Calculated properties

Crystal  Space group  Case  experimental value  Method  Remark  Result
hexagonal Ti$_2$VMoN$_4$  P$\bar{6}$m2  -  -  HSE12+SOC  -  density of states within about 0.2 eV of the Fermi level 0.321 states/eV per atom
monoclinic Ca$_3$AlGaAs$_4$  C2  -  -  GW (G₀W₀@r²SCAN)  -  calculated band gap 1.8 eV
InSbTe2  P4/mmm  -  -  PBEsol+D3(BJ)  -  volume 29 Å³/atom
hexagonal HfTaN$_2$  P6$_3$/mmc  -  -  PBEsol+SOC  doubtful: it includes the strain energy of another functional's geometry  formation energy -1.5 eV/atom
orthorhombic Sr$_2$ZnSbAs  Cmc2$_1$  -  -  r²SCAN+D4  -  volume 30 Å³/atom
Na2LiAg3C6  R32  +2.25% uniaxial strain along [11-20], other dimensions held  -  HSE06  -  calculated smallest direct gap 3.526 eV
hexagonal Sc$_2$AsSe  P6$_3$/mmc  -  -  SCAN  -  density of states within about 0.2 eV of the Fermi level 0.486 states/eV per atom
rhombohedral Be$_3$Zn$_2$Te$_5$  R3m  -  -  vdW-DF2  doubtful: it includes the strain energy of another functional's geometry  formation energy -0.4 eV/atom
monoclinic K$_2$ThSnS$_4$  P2/m  lattice fixed to that of Rb$_2$ThSnS$_4$  -  r2SCAN  -  calculated smallest direct gap 2.022 eV
monoclinic Mg$_2$Sn$_2$Se$_3$Te  Cm  -  -  GLLB-SC  -  calculated band gap 1.0 eV
rhombohedral Mg$_2$Cd$_5$Te$_7$  R3m  -  -  vdW-DF-cx  -  electron effective mass 0.09 m_e
MnFeAl  Fmm2  -  -  PBEsol  -  density 6.843 g/cm³; mean distance to the nearest neighbour 2.391 Å; mean distance from Mn to its 8 nearest neighbours 2.439 Å; mean distance from Fe to its 8 nearest neighbours 2.417 Å
monoclinic BeHgS$_2$  Cm  ε$_{biax}$ = +1.5% in the (001) plane, all other strains zero  -  r²SCAN+D3(BJ)-ATM  -  mean electronic relative permittivity 6.699; long-wavelength refractive index (mean over directions) 2.588
TiWN2  Pmm2  -  -  PET-OMAD-S (machine-learned potential)  -  shear modulus (Hill average) 211.3 GPa; Young's modulus (Hill average) 517.6 GPa; Poisson's ratio (Hill average) 0.225; longitudinal speed of sound in a polycrystal 7.315 km/s; transverse speed of sound in a polycrystal 4.360 km/s; elastic Debye temperature 673.8 K
rhombohedral SrCu  R$\bar{3}$m  ε_[0001] = -1%, uniaxial  -  PBEsol  -  density of states within about 0.2 eV of the Fermi level 0.561 states/eV per atom; mean Fermi velocity 4.759 10⁵ m/s; energy relative to the unstrained cell 0.329 meV/atom; uniaxial stress, positive in tension -0.328 GPa
tetragonal ZnTiGa$_2$  P4/mmm  -  -  r2SCAN  -  density 7.066 g/cm³; mean distance to the nearest neighbour 2.749 Å; lattice constant a 3.929 Å; lattice constant c 3.847 Å; mean distance from the Zn site to its 12 nearest neighbours 2.759 Å
LaScPt2  Amm2  -  -  PBEsol  -  density of states within about 0.2 eV of the Fermi level 0.675 states/eV per atom; mean Fermi velocity 3.945 10⁵ m/s; shear modulus (Hill average) 31.88 GPa; Young's modulus (Hill average) 87.07 GPa; Poisson's ratio (Hill average) 0.365; longitudinal speed of sound in a polycrystal 3.666 km/s
orthorhombic VW  Amm2  lattice fixed to that of TiW  -  r2SCAN  -  mean distance to the nearest neighbour 2.743 Å; mean distance from the V site to its 14 nearest neighbours 2.934 Å
orthorhombic TaNi$_2$Cu  Pmmm  -  -  r2SCAN  without LO-TO splitting  highest zone-center phonon 248 cm-1
B6P2AsSb3  P3m1  -  -  r2SCAN  -  electron effective mass 0.39 m_e
tetragonal Rh$_2$CuGe  P4/mmm  -  -  LDA  -  density of states within about 0.2 eV of the Fermi level 0.679 states/eV per atom; mean Fermi velocity 2.745 10⁵ m/s
ZrVNb2N4  P3m1  on the lattice of ZrTaNb2N4  -  rVV10  -  calculated band gap 0.0 eV
monoclinic SO$_3$  P2$_1$/c  biaxially strained by +0.75% in the (001) plane  unstrained SO3 (P21/c): volume 13.78 Å³/atom (diffraction)  r²SCAN+D3(BJ)  -  volume 13 Å³/atom
tetragonal Fe$_4$AlGa$_3$Ge$_4$  I4mm  -  -  r2SCAN  -  density 7.347 g/cm³; mean distance to the nearest neighbour 2.444 Å; lattice constant a 5.590 Å; lattice constant c 10.85 Å; mean distance from Al to its 10 nearest neighbours 2.643 Å; mean distance from Ga to its 10 nearest neighbours 2.659 Å